DFT results

Within HSE06, EuGa2Te4 (space group Cccm) is found to have a theoretical least direct gap of 0.91 eV. Measurements on EuGa2Te4 (Imma) find a band gap of 1.1 eV (powder, 295 K, diffuse reflectance).
LiNbS2 (space group P63/mmc) was studied in HSE06+D3, where its theoretical least direct gap equals 2.15 eV, its density equals 4.66 g/cm³ and its energy above competing phases equals -109 meV/atom.
Within HSE06, NaNbSe2 (space group P63/mmc, #194) is found to have a theoretical least direct gap of 1.53 eV.
Li3NiOF3 (space group P4/mmm, #123) was studied in HSE06, where its theoretical least direct gap equals 4.69 eV and its density equals 3.73 g/cm³.
Within HSE06, LiTlF4 (space group I41/a, #88) is found to have a theoretical least direct gap of 4.94 eV.
TlYSe2 (space group P-3m1, #164) was studied in HSE06, where its theoretical least direct gap equals 2.53 eV and its density equals 6.32 g/cm³. As measured, TlYSe2 (monoclinic) has a density of 6.34 g/cm³ (X-ray).
Within HSE06, LuOF (space group R-3m) is found to have a theoretical least direct gap of 6.96 eV and a density of 9.28 g/cm³.
V2AsCl (space group R-3m, #166) was studied in HSE06, where its theoretical least direct gap equals 2.42 eV.
Within r2SCAN, silver permanganate (space group Imma, #74) is found to have a theoretical least direct gap of 0.38 eV.
Within HSE06, BeInI4 (space group P222, #16) is found to have a theoretical least direct gap of 3.01 eV.
CuBO3 (space group R-3c, #167) was studied in r2SCAN, where its theoretical least direct gap equals 1.09 eV.
Within HSEsol, lautite (CuAsS) (space group Pnma) is found to have a theoretical least direct gap of 0.83 eV, a density of 4.98 g/cm³ and an energy above competing phases of -41 meV/atom. Measurements on CuAsS (lautite, Pna21) find a density of 4.9 g/cm³.
Within HSE06, lutetium oxychloride (space group P4/nmm, #129) is found to have a theoretical least direct gap of 6.54 eV.
vacancy-ordered double perovskite cesium hexabromotitanate was studied in HSE06, where its theoretical least direct gap equals 2.73 eV.
Within r2SCAN, Ba2AuUO6 (space group I4/m) is found to have a theoretical least direct gap of 0.71 eV.
K2V4O11 (space group C2/m, #12) (spin polarization neglected) was studied in r2SCAN+U, where its theoretical least direct gap equals 2.94 eV.